GFN1-xTB (tight binding) gives tetragonal ordered Ge<sub>0.25</sub>Si<sub>0.75</sub>C (space group P-4m2) (ε_[001] = -3%, uniaxial) a V/N of 11.4 A^3/atom.
Experiment gives Cu2SnS3 (Cc) at ambient pressure a volume of 20.11 Å³/atom (diffraction). GGA-PBEsol predicts that Cu2SnS3 (space group Cc) (at 3 GPa) has a V/N of 18.9 A^3/atom.
r²SCAN gives monoclinic ordered Al<sub>0.5</sub>In<sub>0.5</sub>Te (space group Cm) a V/N of 28.7 A^3/atom.
HSE gives tetragonal La<sub>2</sub>Zr<sub>2</sub>O<sub>5</sub>S<sub>2</sub> (space group I4/mmm) (at 6 GPa) a V/N of 17.1 A^3/atom.
r²SCAN predicts that monoclinic rubidium silanide (space group P2<sub>1</sub>/m) has a V/N of 18.2 A^3/atom.
GGA-PBEsol gives tetragonal MgIn<sub>2</sub>GeN<sub>4</sub> (space group I-42m) a V/N of 13.6 A^3/atom.
vdW-DF3-opt2 predicts that orthorhombic Na<sub>2</sub>Pt<sub>3</sub>Se<sub>4</sub> (space group Fmmm) (remark: doubtful: it relaxed to a cell whose proportions differ from the given one's by over 8%) has a V/N of 22.4 A^3/atom.
As measured, LiO (P63/mmc) has a volume of 8.37 Å³/atom (diffraction). r²SCAN gives hexagonal lithium peroxide (space group P-6m2) a V/N of 8.1 A^3/atom.
r²SCAN predicts that orthorhombic Ti<sub>3</sub>WPd<sub>2</sub> (space group Cmmm) has a V/N of 15.6 A^3/atom.
As measured, unstrained CoPt3 (Pm-3m) has a volume of 14.06 Å³/atom (diffraction). HSE predicts that cubic CoPt<sub>3</sub> (space group Pm-3m) (+3% equibiaxial strain in (001)) has a V/N of 14.9 A^3/atom.
PET-OMAD-S (machine-learned potential) gives InGa2As3 (space group Imm2) a V/N of 24.5 A^3/atom.
PET-MAD-S 1.6 (machine-learned potential) gives tetragonal CdHg<sub>2</sub>Te<sub>3</sub> (space group I-4m2) a V/N of 35.4 A^3/atom.